* K2 Na1 O4 in No. 72: r2SCAN (remark: the magnetic order is undecided) largest atomic moment 0.19 μB, magnetisation 0.11 T, lead of parallel spins over the best other order 0.0 meV per magnetic atom
* Fe7 Li4 O12 in No. 4: r2SCAN+U largest atomic moment 3.95 μB, magnetisation 0.00 T, lead of parallel spins over the best other order -88 meV per magnetic atom
* iron titanium trioxide in No. 9: r2SCAN+U largest atomic moment 3.40 μB, magnetisation 0.00 T, lead of parallel spins over the best other order -23 meV per magnetic atom [experimental value: FeTiO3 (ilmenite, R-3): ordered moment 4 μB (for Fe)]
* Al3 Fe1 Tc2 in No. 47: r2SCAN largest atomic moment 2.61 μB, magnetisation 0.00 T, size of the spin polarisation at Fermi level 0.00 %, lead of parallel spins over the best other order -34 meV per magnetic atom
* η-carbide Mo3Mn3C: r2SCAN largest atomic moment 3.10 μB, magnetisation 0.37 T, size of the spin polarisation at Fermi level 14 %
* Dy2 Ga3 Ir1 in No. 194: r2SCAN (remark: 4f moments left out; the magnetic order is undecided) largest atomic moment 0.07 μB, magnetisation 0.03 T, size of the spin polarisation at Fermi level 8 %, lead of parallel spins over the best other order 2 meV per magnetic atom
* Co1 O4 Ru1 in No. 65: r2SCAN largest atomic moment 0.36 μB, magnetisation 0.00 T, size of the spin polarisation at Fermi level 0.00 %, lead of parallel spins over the best other order -14 meV per magnetic atom
* Al2 Co1 Mn1 in No. 139: r2SCAN largest atomic moment 3.12 μB, magnetisation 0.00 T, size of the spin polarisation at Fermi level 0.00 %, lead of parallel spins over the best other order -50 meV per magnetic atom
* Fe1 O4 Sr2 in No. 139: r2SCAN (remark: the magnetic order is undecided) largest atomic moment 3.14 μB, magnetisation 0.49 T, size of the spin polarisation at Fermi level 35 %, lead of parallel spins over the best other order 1 meV per magnetic atom [experimental value: ordered moment 3.5 μB (for Fe, the largest in a cycloid that falls to 1.9 μB, at 1.8 K, by neutron diffraction, on a powder)]
* Ge4 Mn12 N3 in No. 83: r2SCAN (remark: the magnetic order is undecided) largest atomic moment 3.48 μB, magnetisation 0.00 T, size of the spin polarisation at Fermi level 0.00 %, lead of parallel spins over the best other order -177 meV per magnetic atom
* Co1 Zn3 in No. 139: r2SCAN largest atomic moment 1.28 μB, magnetisation 0.24 T, size of the spin polarisation at Fermi level 53 %, lead of parallel spins over the best other order 10 meV per magnetic atom
* Co7Si in Fm-3m: r2SCAN largest atomic moment 1.89 μB, magnetisation 1.55 T, size of the spin polarisation at Fermi level 33 %, lead of parallel spins over the best other order 104 meV per magnetic atom